First-principles data

formula & space group & system & functional & remark & formation energy from the elements [eV/atom] & expt. \\
\hline
Mo2S3 & P21/m & - & r2SCAN+rVV10 & - & -0.84 & formation enthalpy = -410.2 kJ/mol (298 K) \\
Fe3P & #82 & - & r²SCAN & - & -0.26 & formation enthalpy = -164 kJ/mol (298 K) \\
monazite SmPO4 & - & - & revPBE+D3 & - & -2.96 & formation enthalpy = -1966 kJ/mol (monazite, powder, 298.15 K, high temperature drop solution calorimetry) \\
UAs2 & P4/nmm & - & r2SCANh & - & -1.05 & formation enthalpy = -251 kJ/mol (298 K) \\
CaSnO3 & Pnma & - & r²SCAN & - & -2.50 & - \\
C15 ZrV2 & - & - & r2SCAN+D3 & - & 0.08 & - \\
hexagonal Mn5Si3 & - & - & rev-vdW-DF2 & - & -0.34 & formation enthalpy = -231 kJ/mol (298 K) \\
YbFe2O4 & #166 & - & r2SCAN+D4 & - & -2.29 & - \\
rock-salt CsF & Fm-3m & - & PET-OMat (a learned potential that was trained on PBE), at its own relaxed structure and not DFT's & - & -2.64 & formation enthalpy = -131.7 kcal/mol (from solid metal and gaseous halogen) \\
Ti5Ge3 & P63/mcm & on the r2SCAN structure & RPA & from hcp Ti & -0.72 & formation enthalpy = -558 kJ/mol (give or take 0.052, by the third law with an estimated entropy, at 298 K, by Knudsen effusion mass spectrometry) \\
wolframite-type NiWO4 & - & - & r2SCAN+D3 & - & -2.00 & formation enthalpy = -270.9 kcal/mol (298 K) \\
Sr4V2O4(Se2O5)(SeO3)4 & Fdd2 & - & r2SCAN+D3 & - & -1.95 & - \\
siderite (FeCO3) & #167 & - & revPBE+D3 & D3 may have made this false & -1.19 & formation enthalpy = -747.68 kJ/mol, or -1.5498 eV/atom (siderite, 298 K) \\
KB6 & Pm-3m & - & r2SCANh & - & -0.06 & - \\
rock-salt NiO & - & - & r²SCAN & - & -1.17 & formation enthalpy = -244 kJ/mol (298 K) \\
1T-ZrS2 & - & - & LAK & - & -1.79 & formation enthalpy = -135.3 kcal/mol (298 K) \\
Heusler Ru2TiSn & #225 & - & OFR2 & - & -0.59 & - \\
Ti2Ga & #194 & - & r2SCAN+D4 & - & -0.47 & formation enthalpy = -117 kJ/mol, or -0.4042 eV/atom (powder, 298 K, direct synthesis calorimetry) \\
Nb5Ga3 & #140 & r2SCAN-optimized structure & RPA & - & -0.41 & formation enthalpy = -212 kJ/mol, or -0.2747 eV/atom (powder, high-temperature direct synthesis calorimetry) \\
NiPS3 & #12 & - & r2SCAN+D4 & - & -0.43 & - \\
NaYTe4O10 & #133 & - & HSE06, corrected for spin-orbit coupling & - & -1.55 & - \\
chalcopyrite CuInSe2 & - & - & BLYP & - & -0.49 & formation enthalpy = -200 kJ/mol \\
D022 TaAl3 & I4/mmm & - & MACE-MPA-0 (a learned potential that was trained on PBE), at its own relaxed structure and not DFT's & - & -0.34 & formation enthalpy = -95.3 kJ/mol (298 K, Knudsen effusion mass spectrometry) \\
Rh2S3 & #60 & - & HSE & - & -0.70 & formation enthalpy = -262.47 kJ/mol (298 K) \\
FeSi-type OsSi & - & - & RPBE & - & -0.33 & formation enthalpy = -65.2 kJ/mol (298 K) \\
delta-CsPbI3 & - & - & HSEsol & - & -1.13 & formation enthalpy = -538.9 kJ/mol (solution calorimetry in DMSO) \\
TmPt3 & Pm-3m & - & rev-vdW-DF2 & - & -1.10 & formation enthalpy = -364.4 kJ/mol, or -0.9442 eV/atom (powder, direct synthesis calorimetry) \\
CuAs2O4 & #135 & - & r2SCAN+U & - & -1.22 & - \\
Na2Mg(CO3)2 & #148 & - & GGA-PBEsol & - & -1.94 & - \\
P2Se5 & #14 & - & r2SCAN0 & - & -0.06 & - \\
Zr2SnC MAX phase & - & - & optB88-vdW & - & -0.85 & - \\
Pd2Al & #62 & - & PBE+D3 & - & -0.84 & - \\